Simulation summary

BaZrAs$_{2}$O$_{8}$ (No. 147) by SCAN (remark: doubtful: it includes the strain energy of another functional's geometry) => formation energy -2.43 eV/atom
TaMo3S4Se2Te2 (P3m1) by r²SCAN+D3(BJ) => formation energy -0.81 eV/atom
Ti$_{3}$SiC (No. 221), in the Ti$_{3}$GaC lattice by DFT (PBEsol) (remark: without LO-TO splitting) => highest zone-center phonon frequency 698 cm-1
ordered Al$_{0.5}$Ga$_{0.5}$N (No. 160), +1.6% (0001) biaxial strain by DFT (PBEsol) => static dielectric constant 9.8
Ti$_{4}$Zr$_{4}$BiSb$_{3}$ (titanium zirconium bismuth antimonide) (No. 38) by PBEsol+DMFT => largest lasting moment of a d shell in the paramagnet 0.393 μB, largest instantaneous moment of a d shell 1.738 μB, mass enhancement of the quasiparticles 1.238
ferroelectric LiTaO$_{3}$, +3% (0001) biaxial strain by r2SCAN meta-GGA => lattice constant a 5.291 Å, lattice constant c 13.58 Å, density 7.136 g/cm³, mean distance to the nearest neighbour 1.968 Å, shortest distance from O to its first shell of neighbours 1.926 Å, longest distance from O to its first shell of neighbours 2.304 Å; vs lab value: unstrained LiTaO3 (3m, R3c): density 7.45 g/cm³ (single crystal); unstrained LiTaO3 (R3c): a = 5.154, c = 13.781 Å (single crystal, 298 K, congruent composition)
CoAl intermetallic (No. 191) by r2SCAN meta-GGA => density 5.027 g/cm³, mean distance to the nearest neighbour 2.460 Å, lattice constant a 4.880 Å, lattice constant c 4.129 Å, mean distance from the Co site to its 10 nearest neighbours 2.464 Å; vs lab value: CoAl (cubic, Pm-3m): density 6.04 g/cm³ (theoretical density)
Mg$_{3}$NSb (No. 221), under 6 GPa pressure by PBEsol+D3(BJ) => computed band gap 0.88 eV; vs lab value: Mg3NSb (Pm-3m): smallest direct gap 1.3 eV (film, 295 K, optical absorption onset)
KNaPH (No. 156) by MACE-MPA-0 (machine-learned potential) => elastic constant C44 5.37 GPa, Poisson's ratio (Hill average) 0.302, longitudinal speed of sound in a polycrystal 4.352 km/s, transverse speed of sound in a polycrystal 2.317 km/s, elastic Debye temperature 271.4 K
Rh2ZnB2 (I4/mmm) by HSE06 hybrid DFT => bulk modulus 210 GPa
RbCdYBr6 (P312) by r²SCAN0 => computed band gap 5.71 eV
Mn2PtGe (P4/mmm) by MS-B86bl => volume 13.5 Å³/atom
Ru$_{4}$NiRh$_{3}$P$_{4}$ (ruthenium nickel rhodium phosphide) (No. 215) by BEEF-vdW => formation energy -0.51 eV/atom
FeNbF6 (Fm-3m), -1% biaxial strain in the (001) plane by DFT-LDA => density of states within about 0.2 eV of the Fermi level 0.524 states/eV per atom, spin polarisation near the Fermi level -99.99 %, largest spin moment on one atom 3.524 μB, energy relative to the unstrained cell 2.467 meV/atom, mean in-plane stress, positive in tension -2.739 GPa
SnGeS4 (I-4), +4.5% biaxial strain in the (100) plane, other dimensions held by DFT (PBEsol) => lowest optical phonon at the zone centre (negative if imaginary) 65.64 cm⁻¹
cubic antiperovskite Sr$_{3}$SiO (No. 221) by HSE06 hybrid DFT (remark: doubtful: the gap is so narrow that the bands may be inverted) => mean electron effective mass 0.06 m_e
BaCuYSe3 (P21/m), on the lattice of BaCuBiSe3 by HSEsol => computed band gap 1.48 eV
MgSnN2 (I-42d), -1% uniaxial strain along [100] by PBEsol on HSE06 bands with spin–orbit coupling => electron mobility at 300 K (mean over directions) 1007 cm²/(V s), electron mobility at 300 K (along the stress) 1011 cm²/(V s), electron mobility at 300 K (across the stress, on average) 1005 cm²/(V s)
Ba$_{4}$N$_{2}$HBr (No. 166) by DFT (PBEsol) => hole mass (harmonic mean over directions) 1.227 m_e, shear modulus (Hill average) 19.63 GPa, Young's modulus (Hill average) 50.46 GPa, elastic constant C11 68.58 GPa, elastic constant C12 27.13 GPa
Hf$_{2}$Ru intermetallic (No. 123), in the Ta$_{2}$Ru lattice by AM05 => density of states within about 0.2 eV of the Fermi level 0.735 states/eV per atom
Au3Cu (Pm-3m), -3% uniaxial strain along [111] by r2SCAN meta-GGA => volume 16.0 Å³/atom; vs lab value: unstrained Au3Cu (Pm-3m): volume 15.58 Å³/atom (diffraction)
Mg$_{4}$AuTl intermetallic (No. 97) by DFT (PBEsol) => lowest optical phonon at the zone centre (negative if imaginary) 49.24 cm⁻¹
PtRh$_{3}$ intermetallic (No. 123) by HISS => computed band gap 0.00 eV
LaPtTe (lanthanum platinum telluride) (No. 187) by DFT (PBEsol) => computed band gap 0.00 eV
In4GaAsSb4 (Imm2), +1.2% biaxial strain in the (001) plane by DFT (PBEsol) => lowest optical phonon at the zone centre (negative if imaginary) 33.69 cm⁻¹
InGa$_{4}$N$_{3}$As$_{2}$ (No. 160) by DFT-LDA (remark: doubtful: it includes the strain energy of another functional's geometry) => formation energy -0.22 eV/atom
AgAuAl2O4 (P-6m2), at 5 GPa by sX-LDA => computed smallest direct gap 3.369 eV
InAlSe2 (C2/c) by MACE-MPA-0 (machine-learned potential) => volume 28.4 Å³/atom
ordered Hf$_{0.5}$Zr$_{0.5}$TaSi (No. 8) by rMS-RPBEl => volume 17.3 Å³/atom
RuCoAl intermetallic (No. 63) by HSE12 => computed band gap 0.00 eV
BaTiF6 (R-3m), +1.2% uniaxial strain along [11-20] by r2SCAN meta-GGA => lattice constant a 7.407 Å, lattice constant c 7.210 Å, density 4.317 g/cm³, mean distance to the nearest neighbour 1.983 Å, shortest distance from Ti to its first shell of neighbours 1.871 Å, longest distance from Ti to its first shell of neighbours 1.873 Å; vs lab value: unstrained BaTiF6 (BaSiF6 type, R-3m): a = 7.368, c = 7.252 Å
IrCuZnAl (I-4m2), on the lattice of IrCuZnGa by DFT (PBEsol) => lowest optical phonon at the zone centre (negative if imaginary) 103.0 cm⁻¹